Q: What does r2SCAN meta-GGA give for cubic SrVO3 in Pm-3m?
A: The lowest plasma energy E_p over electric-field directions is 3.26 eV, the ratio of the second-largest to the largest principal plasma energy is 1, the planar-surface α_s is 67 %, the daylight transmittance at a film thickness of 10 nm is 92 %, the −ε_1/ε_2 at 633 nm is 0.00 and the reflectance at 633 nm is 10 %.

Q: What does r2SCAN+rVV10 give for Se8Ta5 in R3m?
A: The heat of formation is -0.9 eV per atom.

Q: What does HSEsol give for Ag3As6Ge2Sn3 in I-43m?
A: The magnetic moment per atom is 0.0 μ_B/atom.

Task: estimate the r2SCAN+rVV10 result for Y2HfS5 in Pnma.
Answer: heat of formation -2.2 eV per atom

Q: What does r2SCAN+rVV10 give for Bi2CaTe4 in R-3m?
A: The wavenumber of the softest optical phonon is 27 1/cm and the highest zone-centre phonon wavenumber with the longitudinal-optical (LO) correction is 221 1/cm.

Task: estimate the r2SCAN+rVV10 result for a (10-10) slab of wurtzite boron monoarsenide in P6_3mc.
Answer: specific surface energy 1.5 J/m2

Q: What does G0W0 with spin-orbit coupling give for AlBeInS4 in I-4?
A: The theoretical electronic band gap is 4.2 eV.

Q: What does r2SCAN+U give for Cu7LaO12 in Im-3?
A: The G is 96 GPa and the Young's modulus is 249 GPa.

Q: What does r2SCAN meta-GGA give for BaNiP2 in Pmma?
A: The volume per atom is 24 Å3/atom.

Task: estimate the r2SCAN+U result for CuTcO4 in I-4.
Answer: density 3.07 g/cc and signed distance to the hull of all other phases (positive above) 34 meV/atom

Q: What does r2SCAN+rVV10 give for NaGe3P3 in Pmc21?
A: The G is 20 GPa and the Young's modulus is 50 GPa.

Q: What does r2SCAN meta-GGA give for O4SnTi in Cmmm?
A: The density is 5.66 g/cc and the signed distance to the hull of all other phases (positive above) is 24 meV/atom.

Q: What does r2SCAN+rVV10 give for Be4CdTe5 in I-4m2?
A: The K_0 is 57 GPa.

Q: What does r2SCAN meta-GGA give for MgMn3N in Pm-3m?
A: The heat of formation is -0.3 eV per atom.

Q: What does r2SCAN meta-GGA give for YMo2Al4B in I4/mmm?
A: The maximum on-site magnetic moment is 0.56 μB, the saturation magnetic polarisation J_s is 0.15 T, the magnitude of the spin polarization at the Fermi level is 8 % and the energy advantage of parallel spin alignment over the best alternative arrangement is 9.5 meV per magnetic atom.

Q: What does HSE06 hybrid DFT give for strontium diiodide in P4_2/mnm?
A: The volume per atom is 50 Å3/atom.
Experimentally, SrI2 (Pbca) has a volume of 41.18 Å³/atom (diffraction).

Q: What does r2SCAN meta-GGA give for a (010) slab of AlNbO3 in Pmn2_1?
A: The specific surface energy is 1.5 J/m2.

Q: What does r2SCAN meta-GGA give for Sr6Mg23Bi in Fm-3m?
A: The density is 2.52 g/cc, the signed distance to the hull of all other phases (positive above) is 24 meV/atom, the E_coh is 1.88 eV per atom and the total density of states (TDOS) at E_F is 0.43 per eV per atom.

Task: estimate the HSE06 hybrid DFT result for lithium niobite in R3m.
Answer: theoretical electronic band gap 2.5 eV

Q: What does r2SCAN+rVV10 give for a (210) slab of bismuth monotelluride in Fm-3m?
A: The specific surface energy is 0.3 J/m2.

Task: estimate the strained cells' stresses (r2SCAN+rVV10) result for BiTeI in R-3m (temperature: 600, bands: hse06, carriers: electrons, doping: 19).
Answer: input longitudinal modulus for the AMSET calculation 34 GPa

Task: estimate the phonons at Γ and the response to a field (r2SCAN) result for Al2As4SnZn in I-4 (temperature: 300, bands: hse06, carriers: electrons, doping: 19).
Answer: low-frequency dielectric constant used as input to AMSET 12.3 and effective polar phonon frequency in energy units 35 meV

Q: What does linear response in r2SCAN give for Li2Nb3O6 in P6_3/mcm (spin-orbit: if heavy)?
A: The r2SCAN electron-phonon coupling constant λ including any spin-orbit correction is 0.76.

Q: What does r2SCAN meta-GGA give for B2 AlCe?
A: The volume per atom is 26 Å3/atom.

Q: What does r2SCAN meta-GGA give for IrSi2Ta5 in I4/mcm?
A: The magnetic moment per atom is 0.0 μ_B/atom.

Task: estimate the r2SCAN meta-GGA result for NV3 in P2_1.
Answer: heat of formation -0.8 eV per atom

Q: What does r2SCAN meta-GGA give for stannite CdCu2SiTe4?
A: The magnetic moment per atom is 0.0 μ_B/atom.

Q: What does r2SCAN+rVV10 give for cubic antiperovskite Ba3OSn?
A: The volume per atom is 32 Å3/atom.
Experimentally, Ba3OSn (Pm-3m) has a volume of 32.34 Å³/atom (diffraction).

Q: What does r2SCAN meta-GGA give for DyMgSn in I4/mmm?
A: The G is 43 GPa and the Young's modulus is 104 GPa.

Q: What does r2SCAN meta-GGA give for a (021) slab of S4Sc3 in Cmmm?
A: The workfunction is 3.7 eV.

Task: estimate the r2SCAN meta-GGA result for MgZnAsBr in P-3m1.
Answer: volume per atom 23 Å3/atom

Task: estimate the r2SCAN+rVV10 result for S2TeY2 in Immm (temperature: 300).
Answer: lattice contribution to the thermal conductivity at 300 K, maximized over direction (Boltzmann equation, r2SCAN functional) 5.57 W/(m·K), κ_L (avg., isotopically pure, 300 K, r2SCAN-BTE) 4.84 W/(m·K), 4ph share of heat-carrying phonon scattering at T = 300 K in vdW-corrected r2SCAN 25 %, phonon mean free path at 50% cumulative lattice thermal conductivity at 300 K (BTE, r2SCAN) 22.6 nm, r2SCAN phonon thermal conductivity in the a direction at 300 K from Boltzmann transport theory 5.33 W/(m·K) and κ_L along b at 300 K (r2SCAN, phonon BTE) 5.57 W/(m·K)